Simulation summary

P [R-3m, #166], at p = 4 GPa by SCAN+rVV10 → cell volume per atom 20 Å³ per atom; vs measured: P (Cmce) at ambient pressure: volume = 19.03 Å³/atom (293 K, diffraction)
In3Ga2BSb6 [P3m1, #156], (11-20) biaxial strain, ε_∥ = +2%, ε_⊥ = 0 by PET-OMat-S (machine-learned potential) → strain energy 7.554 meV atom⁻¹, average in-plane normal stress (+ tensile, − compressive) 1.859 GPa
Be2SnPbAs4 [I-4, #82], at p = 2 GPa by PET-MAD-S 1.6 (machine-learned potential) → cell volume per atom 22 Å³ per atom
Ti2Fe2Ir2AlGa [P-4m2, #115] by WC → heat of formation -0.7 eV per atom
MnFeHfSn2 [I-4m2, #119] by PBEsol → density of states N(E) averaged over approximately E_F ± 0.2 eV 0.600 states/eV per atom, spin polarisation near the Fermi level 7.30 %, maximum spin magnetic moment on a single atom 2.951 Bohr magnetons, orbital contribution to the magnetic moment of the most magnetic element 0.020 Bohr magnetons, elastic tensor component C11 111.1 GPa, elastic tensor component C12 125.8 GPa
Zn4Sn3SiP8 [C2], +2.4% biaxial strain in the (001) plane, other dimensions held by r2SCAN (remark: doubtful) → effective mass of electrons 0.12 m₀
LuOBr [Pmmn, #59] by rVV10 → effective mass of electrons 0.33 m₀
Ti5Nb [Amm2, #38] by vdW-DF-C09 (remark: doubtful: it includes the strain energy of another functional's geometry) → heat of formation 0.1 eV per atom
Ir2Ni2Ge3Si [Pm, #6], under biaxial strain of +1.5% in the (010) plane by r2SCAN → density of states N(E) averaged over approximately E_F ± 0.2 eV 0.287 states/eV per atom, strain energy 5.334 meV atom⁻¹, average in-plane normal stress (+ tensile, − compressive) 3.683 GPa
RhCuAl2 [P4/mmm, #123] by PET-OMat-S (machine-learned potential) → elastic tensor component C44 97.98 GPa, ν_VRH 0.336, polycrystalline longitudinal elastic wave velocity v_l 5.672 km/s, transverse wave speed c_T in a polycrystalline solid 2.820 km/s, Debye temperature from elastic constants 396.2 K
HfCo2Ga [P42/mmc, #131] by PBEsol → cell volume per atom 13 Å³ per atom
Ge2H12B2N2 [P21/c, #14], at p = 1 GPa by r²SCAN+rVV10 → cell volume per atom 9 Å³ per atom
Hg2Cd3SSe4 [R3m] by PBEsol → heat of formation -0.4 eV per atom
ordered W0.5Mo0.5O3 [P4/nmm, #129] by r2SCAN → heat of formation -2.2 eV per atom
ZrAuIn [P-43m, #215] by PET-OMAD-S (machine-learned potential) → transverse wave speed c_T in a polycrystalline solid 1.517 km/s, Debye temperature from elastic constants 179.6 K
V2Si [I4/mcm, #140], same cell size and shape as Ta2Si by r2SCAN → density of states N(E) averaged over approximately E_F ± 0.2 eV 1.084 states/eV per atom